Calculated properties

crystal	space group	case	method	remark	result	observed
Sr2Sb2O2S3	C2/m, #12	neutral oxygen-site vacancy (V_{O}), 27-atom cell	DSH	-	calculated largest gap near E_F 1.632 eV; calculated energy gap between occupied and unoccupied states 1.632 eV	undoped Sr2Sb2O2S3 (P21/c): band gap 2.44 eV (powder, diffuse reflectance)
GeS2	Fdd2, #43	silicon dopant on a germanium site (Si_{Ge}) (site 1 of 2), 1 in 12	DFT (PBEsol)	-	calculated largest gap near E_F 2.322 eV; calculated energy gap between occupied and unoccupied states 2.322 eV	undoped GeS2 (amorphous): optical gap 3.2 eV (298 K, approximate)
Ga4InP4As	Imm2, #44	magnesium dopant on a gallium site (Mg_{Ga}) (site 3 of 4), 1 in 12	r2SCAN+SOC	-	calculated largest gap near E_F 1.432 eV; calculated energy gap between occupied and unoccupied states 0.000 eV	-
CuCsBr3	C222_1, #20	neutral copper-site vacancy (V_{Cu}), 40-atom cell	HSE06 hybrid DFT	-	calculated largest gap near E_F 0.471 eV; highest spin moment of any atom 0.587 μB	undoped CuCsBr3 (orthorhombic, face-sharing octahedral dimers, C2221): band gap 1.8 eV (powder, 300 K, diffuse reflectance UV-Vis)
Zn2Au2Ba3As4	P-3m1, #164	cobalt dopant on a gold site (Co_{Au}), 1 in 6	r2SCAN0	doubtful	calculated largest gap near E_F 0.369 eV; calculated energy gap between occupied and unoccupied states 0.369 eV	-
TiHf2S6	-	neutral titanium-site vacancy (V_{Ti}) in a sheet, 36-atom cell	r2SCAN+D3(BJ)	doubtful: the moment doesn't fit the electron count, so bands are partly filled on this k-mesh	calculated largest gap near E_F 0.838 eV; calculated energy gap between occupied and unoccupied states 0.000 eV	-
AlInP2	I-42d, #122	zinc dopant on an indium site (Zn_{In}), 1 in 8	HSE06 hybrid DFT	-	calculated largest gap near E_F 2.348 eV; calculated energy gap between occupied and unoccupied states 0.000 eV	Al0.5In0.5P (alloy, F-43m): smallest direct gap 2.61 eV (film, 6e+17 carriers per cm³, p-type cladding layer in laser structure, photoreflectance)
Sr3IrO6	P21/c	Y substituting for Sr (8-fold site), 1 in 12	HSE06 hybrid DFT	not the ground state; doubtful	calculated largest gap near E_F 0.402 eV; calculated energy gap between occupied and unoccupied states 0.029 eV; net spin magnetisation per cell 0.985 μB; highest spin moment of any atom 1.701 μB	-